In2SnSe in I-42d by DFT-r2SCAN → lattice constant a 6.377 Å, c-axis lattice parameter 13.03 Å, density 5.356 g/cm^3, mean nearest-neighbour (NN) spacing 2.778 Å
Ba2Au3Si in Pmm2 by DFT-PBEsol → near-Fermi-level density of states (DOS, window half-width ≈ 0.2 eV) 0.590 states/eV per atom, shear modulus (VRH average) 19.76 GPa, Young's modulus E in the Hill approximation 53.02 GPa, isotropically averaged Drude plasma energy 3.285 eV, ρ × λ (directional average) 21.33 10⁻¹⁶ Ω m², ν_VRH 0.342
CoPtB2 in Amm2 by DFT-HSE06 (remark: without LO-TO splitting) → highest phonon wavenumber at q = 0 (without LO–TO splitting) 688 cm-1
scandia in R-3c by MACE-MPA-0 (machine-learned potential) → mean atomic volume 12.0 Å³/atom [experiment: Sc2O3 (Ia-3): volume = 11.80 Å³/atom (diffraction)]
RbMg4Sb3 in P4/mmm by DFT (LDA) → calculated E_gap 0.84 eV
Zr3SeS5 in R3, +1% biaxial strain in the (0001) plane by PET-OMAD-S+D3(BJ) (machine-learned potential) (remark: without LO-TO splitting) → highest phonon wavenumber at q = 0 (without LO–TO splitting) 329 cm-1
KAlS2 in P-4m2 by GAM → lowest optical-branch frequency at the BZ center (negative for an imaginary mode) 84.96 cm-1, mean electronic dielectric constant ε∞ 3.598, long-wavelength refractive index n∞ averaged over polarisation directions 1.897, ne − no -0.100
CaPdCoP2 in F222 by DFT-HSE06 → mean atomic volume 15.8 Å³/atom
Hf2TaV3N6 in R32 by SevenNet-l3i5 (machine-learned potential) → K0 271 GPa
Ti2NbAl5 in Pmmm by DFT-HSE06 → K0 127 GPa
Mg2Cd4ZnSe7 in R3m by PET-MAD-S 1.6+D3(BJ) (machine-learned potential) → K0 52 GPa
Co4NiPtGa6 in I4/mmm, P = 15 GPa by DFT-r2SCAN → ΔV/V -6.394 %
B8 aluminum arsenide by DFT-r2SCAN → lowest optical-branch frequency at the BZ center (negative for an imaginary mode) 164.1 cm-1
Ge4SSe2Te in R3m by optB88-vdW → conduction-band effective mass 0.26 m_e
VAg in P4/nmm by DFT-r2SCAN → mean atomic volume 15.3 Å³/atom
HfCoNiSi3 in R3m, P = 8 GPa by DFT-HSE06 → mean atomic volume 13.8 Å³/atom